[r²SCAN] TaNbS2Se2, sheet: work function = 5.08 eV
[PBE] ordered MgS0.5Te0.5 [P4/mmm], at 8 GPa: mean electron mass = 0.27 m_e
[PBEsol] Cd3ZnSe4 [Pm]: volume = 26.6 Å³/atom
[PBE] Pt6ZnSn [P4/mmm], +2.4% uniaxial strain along [001]: density of states within about 0.2 eV of the Fermi level = 0.730 states/eV per atom, energy relative to the unstrained cell = 4.439 meV/atom, uniaxial stress, positive in tension = 3.729 GPa
[optB88-vdW] Bi3Sb3Te4Se2 [P3m1] (remark: doubtful: it includes the strain energy of another functional's geometry): energy of formation = -0.16 eV/atom
[r²SCAN] ordered Zr0.5Hf0.5Si2 [C2/m]: energy of formation = -0.61 eV/atom
[PBEsol] Zn3CdTe4 [P63mc]: energy of formation = -0.39 eV/atom
[TASK] Cd2BeS2Se [Imm2]: hole mass (harmonic mean over directions) = 0.439 m_e
[r²SCAN] ordered InSb0.75P0.25 [P-43m] (remark: doubtful: it includes the strain energy of another functional's geometry): energy of formation = -0.24 eV/atom
[vdW-DF-cx] ordered Zr0.5Ti0.5N [C2/m], uniaxial strain ε = -3% along [001]: density of states within about 0.4 eV of the Fermi level = 0.383 states/eV per atom
[LDA] Ga2ScAlO6 [P1], under biaxial strain of +1% in the (100) plane: calculated smallest direct gap = 3.143 eV
[HSE06@PBE] ordered AlSe0.5S0.5 [P-6m2]: calculated smallest direct gap = 3.121 eV
[PBE] BaYAgCuO5 [P4mm], under biaxial strain of -0.5% in the (001) plane: spin polarisation near the Fermi level = -9.60 %, largest spin moment on one atom = 0.158 μB, energy relative to the unstrained cell = 0.673 meV/atom, mean in-plane stress, positive in tension = -1.285 GPa
[PBE+D3(BJ)] Mo3WSe8 [Imm2], +1.2% biaxial strain in the (010) plane: longest distance from Se to its first shell of neighbours = 2.542 Å, strain normal to the (010) plane = -0.467 %
[PBE+D3(BJ)] Ga2S2Se [P-3m1], at 1 GPa: density of states within about 0.2 eV of the Fermi level = 0.412 states/eV per atom
[PBE] layered hexagonal aluminium nitride [P63/mmc]: static permittivity = 29.1; vs observed: AlN (wurtzite, P63mc): static permittivity 9 (at 1 MHz)
[r²SCAN] TiMoN2 [P63/mmc]: density of states within about 0.4 eV of the Fermi level = 0.531 states/eV per atom
[HSE06@PBE] KNbO3 [Amm2], -2% uniaxial strain along [100]: calculated band gap = 4.22 eV
[PBEsol] YSc2Ga3N6 [C2]: mean electron mass = 0.46 m_e
[rVV10] tin(II) oxide [Pnma]: bulk modulus = 20 GPa; vs observed: SnO (P4/nmm): bulk modulus 35 GPa (powder, energy-dispersive X-ray diffraction under pressure)
[PBE] ordered Hf0.5Zr0.5O2 [I41/a], +4.5% biaxial strain in (001), no Poisson relaxation: energy relative to the unstrained cell = 73.21 meV/atom, mean in-plane stress, positive in tension = 20.33 GPa
[PBEsol] gray elemental selenium (remark: doubtful: it relaxed to a cell whose proportions differ from the given one's by over 8%): elastic constant C33 = 98.01 GPa, elastic constant C44 = 43.72 GPa, Poisson's ratio (Hill average) = 0.231, longitudinal speed of sound in a polycrystal = 3.462 km/s, transverse speed of sound in a polycrystal = 2.049 km/s, elastic Debye temperature = 232.8 K; vs observed: C33 76.1 GPa (trigonal, single crystal, 298 K), C44 14.8 GPa (trigonal, single crystal, 298 K), Poisson's ratio 0.27 (from measured elastic constants, ultrasonic), longitudinal speed of sound 3.35 km/s (293 K), Debye temperature 151.7 K (hexagonal, calorimetric, low-temperature limit, below 4 K); Se (amorphous): transverse speed of sound 0.96 km/s (290 K)
[optB86b-vdW] ScB5P6 [Amm2] (remark: doubtful: it includes the strain energy of another functional's geometry): energy of formation = 0.16 eV/atom
[SevenNet-l3i5 (machine-learned potential)] Ru3Pd2Ge2Si3 [Cmmm] (remark: doubtful: it relaxed to a cell whose proportions differ from the given one's by over 8%): energy of formation = -0.35 eV/atom